{"formula": "K2GeBr6", "sg": "P21/c", "xc": "PET-OMat-S (machine-learned potential)", "bulk modulus B0 [GPa]": 8}
{"formula": "intermetallic WMo3", "sg": "P2/m, no. 10", "case": "under uniaxial strain of -2.4% in the [001] direction", "xc": "EAM (force field)", "volume [Å^3/atom]": 15.6}
{"formula": "B1 silver(I) iodide", "measured": "AgI (phase not stated): band gap 2.8 eV (direct)", "xc": "r2SCAN+D4", "calculated band gap [eV]": 1.09}
{"formula": "AgYF2I2", "sg": "R3m, no. 160", "case": "keeping the NaYF2I2 lattice", "xc": "PBE+rVV10L", "calculated minimum direct energy gap [eV]": 0.668}
{"formula": "magnesium zinc oxide (MgZn3O4)", "sg": "Cm, no. 8", "case": "(100) biaxial strain, ε = +1.2%", "xc": "r2SCAN", "volume [Å^3/atom]": 11.9}
{"formula": "lanthanum orthoferrite", "sg": "Pm-3m, no. 221", "measured": "LaFeO3 (Pnma): volume 12.10 Å³/atom (50 K, diffraction)", "xc": "MACE-MPA-0 (machine-learned potential)", "volume [Å^3/atom]": 12.3}
{"formula": "tantalum niobium oxide (TaNbO5)", "sg": "Pmm2, no. 25", "case": "under uniaxial strain of -1% in the [001] direction", "xc": "PBE", "longest O–neighbour distance in the first coordination sphere [Å]": 2.148, "average lateral strain [%]": 0.455}
{"formula": "lead tin iodide (Pb2SnI6)", "sg": "P3m1, no. 156", "case": "(0001) biaxial strain, ε = +1.5%", "xc": "MS2", "conduction-band effective mass [mₑ]": 0.42}
{"formula": "WMoGeSi3", "sg": "P4mm, no. 99", "xc": "revTPSS", "average DOS within approximately ±0.2 eV of the Fermi level [states/eV per atom]": 0.107}
{"formula": "CdZn3S2Se2", "sg": "P3m1", "case": "at 2 GPa", "xc": "HSE06+D3(BJ)-ATM", "calculated band gap [eV]": 1.82}
{"formula": "BaHf2O5", "sg": "C2/m", "case": "+1.5% uniaxial strain along [010]", "xc": "HSE06@PBE", "calculated minimum direct energy gap [eV]": 5.524}
{"formula": "In5GaNAs5", "sg": "Cm, no. 8", "case": "under uniaxial strain of +1.5% in the [001] direction", "xc": "LDA", "volume [Å^3/atom]": 24.5}